Calculated properties

[DFT-PBEsol] columbium (Im-3m), neutral Nb vacancy (v_Nb), pure-element reservoirs, 32-atom supercell: energy of formation = 2.70 eV; vs experimental value: Nb (Im-3m): vacancy formation energy 2.65 eV (by positron annihilation)
[SevenNet-0 (machine-learned potential)] MgCd3Se2Te2 (P3m1), (11-20) facet, slab thickness = 11.3 Å: surface energy per unit area = 0.19 J/m^2
[AM05] PdAl2 (Fm-3m) (remark: doubtful: it includes the strain energy of another functional's geometry): heat of formation = -0.49 eV atom⁻¹
[MACE-MPA-0+D3(BJ) (machine-learned potential)] chalcopyrite zinc tin diphosphide (I-42d): maximum phonon frequency at Γ (simulation cell) = 341.4 cm-1
[PET-OMat-S (machine-learned potential)] Co2Ag (I4/mmm) (remark: without LO-TO splitting): highest phonon wavenumber at q = 0 (without LO–TO splitting) = 241 cm-1
[AM05] anatase-type zirconium(IV) oxide, (100) facet, slab thickness = 6.0 Å: electron affinity (EA) = 2.93 eV; vs experimental value: ZrO2 (phase not stated): electron affinity 2.5 eV
[PBE+D3(BJ)] Zn2GeP2Cl2 (C2), two-dimensional crystal, 1-layer slab: heat of formation = -0.19 eV atom⁻¹
[DFT (r2SCAN)] Mn12Si3Ge (Pm-3m): DOS near E_F (about ±0.4 eV) = 0.637 states/eV per atom, spin polarization P close to the Fermi level = 30.21 %, maximum local spin moment = 3.176 Bohr magnetons
[SevenNet-l3i5+D3(BJ) (machine-learned potential)] Ca2As (I4/mmm), (100) facet, slab thickness = 4.6 Å: surface energy per unit area = 0.41 J/m^2
[DFT-PBE] TaRhTe2S2, two-dimensional crystal: heat of formation = -0.65 eV atom⁻¹
[DFT-PBEsol] AlNbO4 (Cmc21): computed E_g = 3.00 eV
[DFT-PBEsol] Ca2SnGe (Amm2), (010) facet, slab thickness = 7.0 Å: computed E_g = 0.00 eV
[DFT (r2SCAN)] SrRu2As2 (I4/mmm), (100) surface, 6.2 Å film: surface energy per unit area = 1.50 J/m^2
[DFT-PBE] Sr3Ca2O5 (C2/m) (remark: doubtful): conduction-band effective mass = 0.50 mₑ
[DFT (LDA)] Pb2SSe (P4mm), (110) surface, 18.4 Å film (remark: doubtful: it includes the strain energy of another functional's geometry): surface energy per unit area = 0.29 J/m^2
[DFT-PBEsol] MgCdCr4Se8 (F-43m): conduction-band effective mass = 0.23 mₑ